First-principles data

At the DFT-PBEsol level, bismuth-IV shows a volume of 30.9 Å³ per atom. In experiments on Bi (R-3m), the volume is 35.38 Å³/atom (diffraction). At the DFT-r2SCAN level, monoclinic AgGaY [C2/m] shows a volume of 21.0 Å³ per atom. According to DFT (LDA), monoclinic Os₃Pd₄ [C2/m] (remark: doubtful: it includes the strain energy of another functional's geometry) has a formation energy of 0.18 eV per atom. At the PET-OMat-S (machine-learned potential) level, rhombohedral MgPb₂Se₅Sn₂ [R-3m] shows a formation energy of -0.62 eV per atom. At the SCAN level, cubic CuSi [F-43m] (remark: doubtful: it includes the strain energy of another functional's geometry) shows a formation energy of 0.70 eV per atom. According to DFT-r2SCAN, trigonal Pt₃Ti₂W [P3m1] (under an applied pressure of 3 GPa) has a net magnetic moment of 0.27 μB per atom. According to optB86b-vdW, orthorhombic CrRhTe [Cmcm] (under an applied pressure of 4 GPa) has a density of states within about 0.2 eV of the Fermi level of 0.490 states/eV per atom. According to DFT-PBEsol, hexagonal Co₆NbV [P-6m2] (at the lattice parameters of VCrCo₆) has a density of states within about 0.2 eV of the Fermi level of 0.784 states/eV per atom. At the DFT-PBEsol level, orthorhombic AlCa₂Ir₂ [Immm] (-0.75% uniaxial strain parallel to [001]) shows a volume of 20.0 Å³ per atom. At the BEEF-vdW level, tetragonal Al₃Co₂Cu [P4/mmm] (-0.75% biaxial strain parallel to (100)) shows a computed band gap of 0.00 eV. According to WC, orthorhombic As₅Ga₃In₂ [Imm2] (+1% biaxial strain parallel to (001)) has an energy relative to the unstrained cell of 1.429 meV/atom and a mean in-plane stress, positive in tension of 0.885 GPa. According to DFT-PBEsol, orthorhombic CeCuHf₂N₄ [Cmcm] has a density of 10.69 g/cm³, a mean distance to the nearest neighbour of 2.076 Å, a lattice constant a of 3.239 Å, a lattice constant b of 10.75 Å, a lattice constant c of 11.00 Å and a mean distance from the Ce site to its 2 nearest neighbours of 2.354 Å. According to DFT-PBEsol, orthorhombic MoO₁₂W₃ [Pmmm] (+0.8% biaxial strain parallel to (010)) (remark: doubtful) has a mean electron effective mass of 0.22 electron masses. At the DFT-r2SCAN level, trigonal AuCuNi₂Sn₄ [P312] shows a formation energy of -0.14 eV per atom. According to SevenNet-l3i5 (machine-learned potential), AgPtCuAl5 [P4mm] (-1.5% uniaxial strain along [001]) has a volume of 15.3 Å³ per atom. At the DFT-HSE06 level, trigonal HgS₄Zn₃ [P3m1] (+1% biaxial strain parallel to (0001)) shows a computed band gap of 1.90 eV. At the r²SCAN+D3(BJ) level, trigonal NbSe₇TeW₃ [P3m1] (-3% uniaxial strain parallel to [1-100]) shows a lattice constant a of 3.287 Å, a lattice constant c of 26.55 Å, a density of 8.691 g/cm³, a mean distance to the nearest neighbour of 2.543 Å, a shortest distance from Nb to its first shell of neighbours of 2.544 Å and a longest distance from Nb to its first shell of neighbours of 2.797 Å. According to rev-vdW-DF2, monoclinic HfS₆Ti₂ [C2/m] has a volume of 19.9 Å³ per atom. According to DFT-PBEsol, monoclinic In₂MgS₂Se₂ [C2] (remark: without LO-TO splitting) has a highest zone-center phonon frequency of 333 cm⁻¹. According to DD-PBE0, orthorhombic BrISn [Pnma] (+1.5% biaxial strain parallel to (001), zero out-of-plane strain) has a computed smallest direct gap of 3.246 eV. According to DFT-PBEsol, orthorhombic AsLa₂Ni [Pnma] has a bulk modulus of 68 GPa. At the DFT-PBEsol level, trigonal F₆IrNaRb [P312] shows an elastic constant C44 of 11.68 GPa, a largest spin moment on one atom of 0.561 μB, a Poisson's ratio (Hill average) of 0.326, a longitudinal speed of sound in a polycrystal of 2.856 km/s, a transverse speed of sound in a polycrystal of 1.451 km/s and an elastic Debye temperature of 183.1 K. At the rVV10 level, monoclinic MoNbS₆W [Cm] shows a volume of 18.9 Å³ per atom. At the DFT-r2SCAN level, chalcopyrite magnesium silicon phosphide (-1.5% uniaxial strain parallel to [110]) shows a hole mass (harmonic mean over directions) of 0.375 m_e, an energy relative to the unstrained cell of 1.319 meV/atom and a uniaxial stress, positive in tension of -1.354 GPa. At the rev-vdW-DF2 level, rhombohedral Hf₃S₂SeTe₃ [R3] shows a reflectance at 589 nm of 32.09 %, a refractive index at 589 nm of 2.185, an extinction coefficient at 589 nm of 1.651, a refractive index at 193 nm of 1.807 and an extinction coefficient at 193 nm of 1.895. At the DFT-r2SCAN level, MgSe2 [P-3m1] shows a mean Fermi velocity of 4.284 10⁵ m/s. According to PET-MAD-S 1.6 (machine-learned potential), monoclinic Cd₂HgMg₂Te₅ [Cm] has a formation energy of -0.71 eV per atom. At the PET-OMat-S (machine-learned potential) level, cubic FeMg₄Ni₄Ru₃Ti₄ [P-43m] (remark: without LO-TO splitting) shows a highest zone-center phonon frequency of 362 cm⁻¹. At the DFT-r2SCAN level, monoclinic C₂NbTa [C2/m] (atomic ordering with C2/m symmetry) shows a volume of 11.2 Å³ per atom. At the MS2 level, cubic Au₃S₄Zr [P-43m] shows a density of states within about 0.2 eV of the Fermi level of 0.886 states/eV per atom. At the DFT-r2SCAN level, Be3Hg3SeTe5 [P3m1] (+2% uniaxial strain along [0001], other dimensions held) shows a mean distance to the nearest neighbour of 2.546 Å, a shortest distance from Se to its first shell of neighbours of 2.232 Å and a longest distance from Se to its first shell of neighbours of 2.232 Å. According to DFT-HSE06, hexagonal CdGa₂HfO₆ [P-6m2] has a computed band gap of 0.00 eV.